Calculated properties

TlAlF4 (thallium aluminum fluoride) [P4/mmm, tetragonal]
functional: r2SCAN
remark: without LO-TO splitting
ω_max(Γ): 638 cm⁻¹

SnWMoS6 (tin tungsten molybdenum sulfide) [Cm, monoclinic], +2% [010] uniaxial strain
functional: r2SCAN+D3(BJ)
longest S bond length in the first coordination shell: 2.627 Å
mean lateral strain ε_lat: -0.360 %

Mg-Pd-Au-Al compound Mg2PdAuAl [C2/c, monoclinic]
functional: optB86b-vdW
remark: doubtful: it includes the strain energy of another functional's geometry
E_form: -0.57 eV per atom

Cs5AgCl4 [I4/mmm], +1.6% uniaxial strain along [001]
functional: r2SCAN+SOC
strain energy: 0.922 meV per atom
σ (uniaxial, tension positive): 0.397 GPa

ZrSn2Te6 (zirconium tin telluride) [R-3, rhombohedral]
functional: rVV10
remark: doubtful: it relaxed to a cell whose proportions differ from the given one's by over 8%
atomic volume: 33.1 Å3/atom

YTlSe2 (yttrium thallium selenide) [R-3m, rhombohedral]
functional: rVV10
calculated electronic band gap: 1.15 eV

AgPbSb (silver lead antimonide) [F-43m, cubic]
functional: r2SCAN
remark: without LO-TO splitting
ω_max(Γ): 98 cm⁻¹

RuCu3Al4 [P4/mmm]
functional: optB86b-vdW
atomic volume: 13.2 Å3/atom

LaCo2Sn2B (lanthanum cobalt tin boride) [P4/mmm, tetragonal]
functional: HSE06
calculated electronic band gap: 0.00 eV

Ca-Cu compound CaCu3 [R-3m, rhombohedral]
functional: r2SCAN
density: 5.308 g/cm³
average distance from each atom to its closest neighbor: 2.519 Å
lattice parameter a: 4.120 Å
cell parameter along the c axis: 14.73 Å
⟨d_NN⟩ (Ca site, 14-fold coordination): 3.222 Å

Sc2Hf2O7 (scandium hafnium oxide) [Fd-3m, cubic]
functional: r2SCAN
electron effective mass: 0.69 mₑ

Zr2HfIn3 [P4/mmm]
functional: LDA
E_form: -0.39 eV per atom

In2Al2PAsSb2 [Fmm2, orthorhombic], +1% [100] uniaxial strain
functional: r2SCAN+D3(BJ)
calculated electronic band gap: 0.74 eV

Sr-Ag-Y compound SrAg2Y [Fm-3m, cubic]
functional: PET-OMat-S (machine-learned potential)
longitudinal sound velocity v_l (polycrystalline): 3.245 km/s
speed of sound (shear waves, polycrystal): 1.588 km/s
θ_D from elastic constants: 177.4 K

Ru-Ga compound Ru3Ga [Fm-3m, cubic]
functional: PBEsol
atomic volume: 13.7 Å3/atom

KAsO3 [R-3]
functional: PET-OMat-S (machine-learned potential)
atomic volume: 13.8 Å3/atom
experimental value: KAsO3 (P21/c): volume 17.18 Å³/atom (100 K, diffraction)

Al4Ga2P3As3 [P3m1, trigonal]
functional: r2SCAN
electron effective mass: 0.30 mₑ

RbKNaAs (rubidium potassium sodium arsenide) [P6_3mc, hexagonal]
functional: HSE06
min. optical phonon freq. at Γ (imag. as negative): 45.45 cm⁻¹

ZrSeTe [P3m1, trigonal]
functional: LDA
calculated electronic band gap: 0.00 eV

Zr3SSe3Te2 [P3m1, trigonal]
functional: r2SCAN+rVV10
lattice parameter a: 3.829 Å
cell parameter along the c axis: 19.07 Å
density: 5.472 g/cm³
average distance from each atom to its closest neighbor: 2.709 Å

In5GaS8 (indium gallium sulfide) [I-4, tetragonal], +1% [110] uniaxial strain
functional: r2SCAN
min. optical phonon freq. at Γ (imag. as negative): 26.98 cm⁻¹

Zr-Ti-Ag compound ZrTiAg [I4mm, tetragonal]
functional: rev-vdW-DF2
bulk modulus B_0: 112 GPa

LaCuSnS3 (lanthanum copper tin sulfide) [P2_1/m, monoclinic]
functional: PBEsol
min. optical phonon freq. at Γ (imag. as negative): 44.10 cm⁻¹
direction-averaged optical dielectric constant: 9.448
isotropically averaged refractive index n(λ → ∞): 3.074

CdSnSeTe [Pmn2_1, orthorhombic]
functional: rVV10
calculated electronic band gap: 0.00 eV

Al3Ga2Sb2As3 [Cm], +1% biaxial strain in the (001) plane, other dimensions held
functional: HSE06
calculated minimum direct band gap: 1.645 eV
strain energy: 2.437 meV per atom
average of the two in-plane principal stresses (tension taken as positive): 1.514 GPa

α′-InAg3 [Pm-3m, cubic], under uniaxial strain of +1% in the [111] direction, other dimensions fixed
functional: BEEF-vdW
min. optical phonon freq. at Γ (imag. as negative): 80.68 cm⁻¹

scheelite-type ScVO4 [I41/a], +2% biaxial strain in the (110) plane
functional: r2SCAN
cell parameter along the c axis: 10.83 Å
density: 4.185 g/cm³
average distance from each atom to its closest neighbor: 1.801 Å
shortest bond length from V to its first coordination sphere: 1.711 Å
longest V bond length in the first coordination shell: 1.750 Å
strain along the (110) plane normal: -2.392 %
experimental value: unstrained ScVO4 (I41/amd): density 3600 kg/m³, or 3.6 g/cm³

CuAg2PS4 [I-4, tetragonal]
functional: PET-OMAD-S (machine-learned potential)
min. optical phonon freq. at Γ (imag. as negative): 30.64 cm⁻¹
average κ_L at 300 K: 0.655 W/m-K
300 K lattice thermal conductivity (LTC) transverse to the c axis: 0.666 W/m-K
κ_L,c(300 K): 0.634 W/m-K
Tr(κ_L)/3 at 300 K with zero isotopic mass variance: 0.656 W/m-K

Ag8TeSe3 [P1, triclinic]
functional: PBEsol
speed of sound (shear waves, polycrystal): 1.305 km/s
θ_D from elastic constants: 162.5 K

RbLi2YCl6 (rubidium lithium yttrium chloride) [R-3, rhombohedral]
functional: SG4
remark: without LO-TO splitting
ω_max(Γ): 323 cm⁻¹

La2ZnHfO6 (lanthanum zinc hafnium oxide) [R-3, rhombohedral]
functional: PBEsol
E_form: -3.09 eV per atom

Ca2OTe [P4/nmm, tetragonal]
functional: PBEsol
calculated electronic band gap: 1.72 eV